Rb2ZnGeSe4 [P4_2/mcm, tetragonal]
functional: PET-OMAD-S (machine-learned potential)
shear modulus (Hill average): 11.78 GPa
Young's modulus (Hill average): 31.02 GPa
highest zone-centre vibration of the computed cell: 284.0 cm⁻¹
energy relative to the I-42m order: 110.0 meV/atom
Poisson's ratio (Hill average): 0.317
longitudinal speed of sound in a polycrystal: 2.980 km/s

CsHfSb [P4/nmm, tetragonal]
functional: GGA-PBEsol
formation energy: -0.31 eV per atom

CoAl2TeO8 [Cmmm, orthorhombic]
functional: HSE
volume: 9.3 Å³ per atom

FeRh4Zn2Sn [P4/mmm, tetragonal]
functional: r²SCAN
computed band gap: 0.00 eV

RhMnNi2Se8 [C2/m], at 4 GPa
functional: GGA-PBEsol
remark: not the ground state
net magnetic moment: 0.22 μB per atom

FeRu3Al12 [Amm2, orthorhombic], -2.25% biaxial strain in (001), no Poisson relaxation
functional: GGA-PBEsol
energy relative to the unstrained cell: 15.65 meV/atom
mean in-plane stress, positive in tension: -6.893 GPa

PbSn2HgSe4 [Cmmm]
functional: r²SCAN
energy relative to the P2/m order: -0.706 meV/atom

Sc2InS [R-3m, rhombohedral]
functional: PET-MAD-S 1.6 (machine-learned potential)
lowest optical phonon at the zone centre (negative if imaginary): 107.4 cm⁻¹

Na6Bi2SC4O16 [Fd-3, cubic]
functional: GGA-PBEsol
computed band gap: 0.00 eV

rutile SnO2 [P4_2/mnm, tetragonal], sheared by +0.75% between the [110] and [001] axes
functional: LAK
energy relative to the unstrained cell: 0.213 meV/atom
shear stress: 0.761 GPa

Al2SSe2 [I41md], at 1 GPa
functional: TM
computed smallest direct gap: 2.546 eV

V8CrW3 [C2/m, monoclinic]
functional: GGA-PBEsol
density of states within about 0.4 eV of the Fermi level: 1.167 states/eV per atom

HfSSe [C2/m, monoclinic], at 6 GPa
functional: r2SCAN+D3(BJ)
mean electron effective mass: 0.47 electron masses

MnCo2Pb [Fm-3m, cubic], -0.75% [001] uniaxial strain
functional: r²SCAN
computed band gap: 0.00 eV

Mg4CuS5 [Immm, orthorhombic]
functional: GGA-PBEsol
volume: 16.7 Å³ per atom

Mn3Cr5Fe3Si5 [R3m, rhombohedral], +3% biaxial strain in (0001), no Poisson relaxation
functional: PBEsol+DMFT
largest lasting moment of a d shell in the paramagnet: 2.825 μB
largest instantaneous moment of a d shell: 3.152 μB

In2NSb [R3m, rhombohedral], sheared by +4.5% between the [0001] and [11-20] axes
functional: r²SCAN
density of states within about 0.2 eV of the Fermi level: 0.277 states/eV per atom
mean Fermi velocity: 5.072 10⁵ m/s
energy relative to the unstrained cell: 2.203 meV/atom
shear stress: 0.649 GPa

LiVRuSi [F-43m, cubic]
functional: GGA-PBEsol
bulk modulus: 193 GPa

LiMnN [Pmn2_1, orthorhombic]
functional: AM05+SOC
density of states within about 0.2 eV of the Fermi level: 0.334 states/eV per atom
largest spin moment on one atom: 0.925 μB
largest orbital moment on one atom, in size: 0.009 μB

RaSnH6 [R-3, rhombohedral]
functional: r²SCAN
hole mass (harmonic mean over directions): 1.318 m_e
shear modulus (Hill average): 18.13 GPa
Young's modulus (Hill average): 44.83 GPa
elastic constant C11: 57.65 GPa
elastic constant C12: 9.86 GPa

VWGe [P4/nmm]
functional: mBEEF
formation energy: 0.00 eV per atom

Pt3Mg [I4/mmm]
functional: EAM (force field)
volume: 15.6 Å³ per atom
observed: Pt3Mg (P4/mmm): volume 14.00 Å³/atom (diffraction)

Zn2Pb2GeO8 [C2/m, monoclinic], using the Zn2Sn2GeO8 cell parameters
functional: r²SCAN
mean electron effective mass: 0.23 electron masses

rutile VO2 [P42/mnm], +1.5% uniaxial strain along [110], other dimensions held
functional: LDA
density of states within about 0.2 eV of the Fermi level: 0.582 states/eV per atom
spin polarisation near the Fermi level: 74.37 %
largest spin moment on one atom: 0.971 μB

Rb2LiNiF6 [Fm-3m, cubic], alternating spin-up and spin-down (001) planes
functional: GGA-PBEsol
volume: 13.3 Å³ per atom

C3H9ClSi [P2_1/m, monoclinic], +3% biaxial strain in (100), no Poisson relaxation
functional: SG4
remark: doubtful
hole mass (harmonic mean over directions): 2.550 m_e

theta-Al2O3
functional: mBEEF
remark: doubtful: the differences between the cells may be largely numerical noise or rounding
mean electron effective mass: 0.40 electron masses

Eu4PdCuZn2 [P-6m2, hexagonal]
functional: HSE06+D3(BJ)
spin polarisation near the Fermi level: 30.69 %
largest spin moment on one atom: 7.058 μB

Mn3SnN [Cmcm, orthorhombic]
functional: r²SCAN
remark: doubtful: it relaxed to a cell whose proportions differ from the given one's by over 8%
longitudinal speed of sound in a polycrystal: 3.944 km/s
transverse speed of sound in a polycrystal: 2.518 km/s
elastic Debye temperature: 338.9 K

LaNa3S3 [R-3, rhombohedral]
functional: PET-OMAD-S (machine-learned potential)
bulk modulus: 35 GPa

RaSrCaFeS6 [F-43m], spins alternating (111) planes
functional: HSE03
net magnetic moment: 0.00 μB per atom

Ba5Sb2OTe [P4/mmm, tetragonal]
functional: GGA-PBEsol
hole mass (harmonic mean over directions): 0.200 m_e
shear modulus (Hill average): 19.78 GPa
Young's modulus (Hill average): 50.09 GPa
elastic constant C11: 70.84 GPa
elastic constant C12: 21.42 GPa